DFT results

ordered CuGaSe1.5S0.5 (space group C2, monoclinic), at p = 4 GPa | evGW0@r2SCAN | calculated band gap 1.4 eV; vs experimental value: CuGaSe1.5S0.5 (alloy, I-42d) at ambient pressure: band gap = 1.87 eV (experimental value quoted from Samanta)
TaNbWRu3 (space group Pm) | r2SCAN meta-GGA | near-Fermi-level density of states (DOS, window half-width ≈ 0.2 eV) 0.371 states/eV per atom | Drude plasma energy ħω_p averaged over directions 3.577 eV | (ρλ)_avg over directions 20.16 10⁻¹⁶ Ω m²
Sc3MgN (space group Pm-3m, cubic) | DFT (PBEsol) | ΔE_f -0.9 eV per atom
V2AlO (space group P63/mmc) | WC (remark: doubtful: it includes the strain energy of another functional's geometry) | ΔE_f -1.1 eV per atom
PoTeSe4 (space group P2/m, monoclinic), +5.4% shear deformation between [100] and [010] | r2SCAN+D3(BJ) | average nearest-neighbor distance ⟨d_NN⟩ 2.824 Å | minimum distance from Po to its nearest neighbors 2.861 Å | longest Po bond length in the first coordination shell 2.891 Å
ZrSSe (space group P6_3mc, hexagonal) | PET-OMAD-S+D3(BJ) (machine-learned potential) | volume 22 Å³ per atom
Ca4AsP11 (space group P1), +1% biaxial strain in the (100) plane | r2SCAN meta-GGA | E(ε) − E(0) 1.001 meV per atom | mean biaxial stress (tension positive) 0.717 GPa
TlLiCl2 (space group Cmcm, orthorhombic), -1.5% (010) biaxial strain | r2SCAN meta-GGA | longest Tl bond length in the first coordination shell 3.273 Å | out-of-plane strain normal to (010) 1.588 %
InCdTlI6 (space group P312, trigonal) | HSE06 hybrid DFT | volume 44 Å³ per atom
half-Heusler PtMgSb, +1% (110) biaxial strain, out-of-plane dimension fixed | HSE06 hybrid DFT | calculated band gap 0.0 eV
TiS2 (space group R-3m, rhombohedral) | HSE06+D3(BJ) | calculated band gap 0.5 eV; vs experimental value: TiS2 (P-3m1): band gap = 0.2 eV (approximate, degenerate semiconductor)
cuprite (Cu2O), +3% shear deformation between [110] and [001] | SOGGA | lowest zone-center optical phonon frequency (negative if imaginary) 61.26 cm^-1
ZrSiC2 (space group P3m1), +1.2% biaxial strain in the (0001) plane | PET-OMAD-S (machine-learned potential) | volume 13 Å³ per atom
Cu2CaSiS4 (space group I-42m, tetragonal), uniaxially strained by +1.6% along [100], zero transverse strain | DFT (PBEsol) | E(ε) − E(0) 1.711 meV per atom | axial stress under uniaxial loading (tensile positive) 1.777 GPa
AuSrBaAs (space group F-43m, cubic) | MACE-MPA-0 (machine-learned potential) | ΔE_f -0.9 eV per atom
CdLiNaO2 (space group C2/m, monoclinic), +1.5% (001) biaxial strain | HSE06 hybrid DFT | calculated direct band gap 2.415 eV | E(ε) − E(0) 2.333 meV per atom | mean biaxial stress (tension positive) 1.857 GPa